DFT results

[DD-r2SCANH with spin-orbit coupling] RbLiO in #62: calculated VBM–CBM gap = 5.57 eV
[r2SCAN+rVV10] Ni₂SbTe₂ in #164: mean atomic volume = 21.5 A^3/atom [experiment: Ni2SbTe2 (P63/mmc): volume = 20.75 Å³/atom (diffraction)]
[HSE06 hybrid DFT] Li₂PbGeS₄ in #91: calculated minimum direct energy gap = 0.88 eV
[r2SCAN meta-GGA] Y₂MgRu₂ in #139: ΔEf = -0.09 eV/atom
[r2SCAN meta-GGA] TlZnF₃ in #221: volumetric mass density = 7.75 g/cm³, formation energy ΔEcp relative to the most competing phases = -8 meV/atom, cohesive energy per atom = 3.59 eV/atom
[PBEsol with independent particles and PBEsol's gap, where absorption reaches 1 per μm] Na₅As₂H in #99, gap: own, wavelength: 589, thickness: 500: photon energy at which the absorption coefficient reaches 1 μm⁻¹ = 0.38 eV
[r2SCAN meta-GGA] Pt₂CuZn in #123: ΔEf = -0.41 eV/atom
[r2SCAN meta-GGA] Na9Ca3O4 in R-3m: mean atomic volume = 23.9 A^3/atom
[Boltzmann equation in PBEsol] Na3LuO2F2 in R-3m, temperature: 300: isotropic average of κph at room temperature from the Peierls-Boltzmann equation at the PBEsol level = 6.50 W m-1 K-1
[GGA-PBEsol] LiNbRu₂ in #225: logarithmic average phonon frequency ω_log = 16.3 meV, London penetration depth λL in the clean limit = 53 nm, superconducting coherence length in the clean limit = 37 nm, Fermi-surface variation of the superconducting energy gap Δ = 51 %, product λ⟨ω²⟩ of EPC constant and mean square phonon frequency = 290 meV²
[HSE06 hybrid DFT] Ba₂YAuO₆ in #225: calculated VBM–CBM gap = 3.39 eV
[r2SCAN meta-GGA] MnP-type palladium monogermanide in #62: net spin moment = 0.00 μB/atom